Task: estimate the SevenNet-l3i5 (machine-learned potential) result for Sc4Ir3 (space group R-3m, no. 166).
Answer: cell volume per atom 19.4 Å³/atom

Task: estimate the HSE06 result for ZrSi2C3 (space group Imm2).
Answer: heat of formation -0.10 eV atom⁻¹

Q: What does PET-OMat-S+D3(BJ) (machine-learned potential) give for N2S3O2 (space group C2/c, no. 15) (pressurized to 4 GPa)?
A: The cell volume per atom is 13.7 Å³/atom.

Task: estimate the PET-OMAD-S (machine-learned potential) result for NbW2Mo5 (space group I4/mmm, no. 139).
Answer: bulk elastic modulus 256 GPa

Task: estimate the RPA@r²SCAN result for SrMgSF2 (space group P4mm).
Answer: heat of formation -3.23 eV atom⁻¹

Task: estimate the r²SCAN result for Fr2Rb2Ag4TeSe3 (space group Cm).
Answer: ρ_calc 5.931 g/cm³, mean nearest-neighbour distance 3.008 Å, length of lattice vector a 22.62 Å, b-axis length 4.651 Å, cell parameter along the c axis 8.047 Å and β angle of the conventional unit cell 110.8 deg

Q: What does rVV10 give for As2STeSe (space group P2/m, no. 10) (with the lattice vectors of Sb2STeSe)?
A: The density of electronic states g(E) within roughly 0.2 eV on either side of the Fermi level is 0.202 states/eV per atom.

Q: What does GGA-PBEsol give for SrHgF4 (space group P4/mmm) (remark: without LO-TO splitting)?
A: The highest phonon wavenumber at q = 0 (without LO–TO splitting) is 359 1/cm.

Task: estimate the HISS result for VTe2 (space group P-3m1, no. 164) ([1-100], [0001] shear strain component = +3.6%).
Answer: largest local spin magnetic moment μ_spin 2.043 μB

Task: estimate the BEEF-vdW result for Sn2Pt2S6TeSe (space group Cm, no. 8).
Answer: average electron effective mass 0.67 m₀

Q: What does CAM-B3LYP give for AgCuAl2Te4 (space group I-4, no. 82) (+3% equibiaxial strain in (100))?
A: The theoretical smallest direct gap is 4.287 eV.

Q: What does MACE-MPA-0 (machine-learned potential) give for cubic Nb3Sn (ε_[111] = -2%, uniaxial) (remark: without LO-TO splitting)?
A: The highest phonon wavenumber at q = 0 (without LO–TO splitting) is 154 1/cm.

Q: What does HSEsol give for TiWCoCu (space group Pmmm, no. 47)?
A: The cell volume per atom is 12.8 Å³/atom.

Q: What does MACE-MPA-0 (machine-learned potential) give for AuAl6Si2 (space group P-62m, no. 189)?
A: The bulk elastic modulus is 91 GPa.

Task: estimate the optB86b-vdW result for BiSeI (space group P6_3mc, no. 186).
Answer: heat of formation -0.60 eV atom⁻¹
In the lab, BiSeI (Pnma) shows a formation enthalpy of -102.4 kJ/mol (powder, 298 K, EMF with an ionic-liquid electrolyte).

Task: estimate the rVV10 result for BaAs2Te4 (space group R-3m).
Answer: C44 32.42 GPa, Poisson's ratio ν_H in the Hill approximation 0.258, v_L (polycrystal) 3.414 km/s, polycrystalline shear wave velocity 1.950 km/s and θ_D from the mean sound velocity 200.6 K

Q: What does PET-MAD-S 1.6 (machine-learned potential) give for MgAgCl3 (space group P-31m, no. 162) (-1.2% equibiaxial strain in (11-20))?
A: The cell volume per atom is 23.3 Å³/atom.

Task: estimate the GLLB-SC result for OsRuAs4 (space group P2/m, no. 10).
Answer: theoretical smallest direct gap 1.235 eV

Q: What does GGA-PBEsol give for In2GaAlSbP3 (space group P1, no. 1)?
A: The heat of formation is -0.25 eV atom⁻¹.

Q: What does HSE06 give for TaPt (space group Pmma, no. 51)?
A: The theoretical band-gap energy is 0.00 eV.
Experiment gives TaPt (phase not stated) a band gap of 0 eV (a metal, no gap).

Q: What does r²SCAN+D3(BJ) give for BaLaScHfO6 (space group R3)?
A: The theoretical band-gap energy is 4.96 eV.

Q: What does HSE12s give for Si5C (space group Imm2, no. 44) (pressurized to 3 GPa)?
A: The cell volume per atom is 15.8 Å³/atom.

Q: What does LDA give for tetrataenite (NiFe)?
A: The density of electronic states g(E) within roughly 0.2 eV on either side of the Fermi level is 0.823 states/eV per atom, the spin polarization near E_F is 1.18 % and the largest local spin magnetic moment μ_spin is 2.259 μB.
Experiment gives Fe0.5Ni0.5 (alloy, Fm-3m) an ordered moment of 2.54 μB (single crystal, for Fe, 300 K, disordered, neutron scattering).

Q: What does GGA-PBEsol give for Pb3MoO6 (space group R-3)?
A: The heat of formation is -1.49 eV atom⁻¹.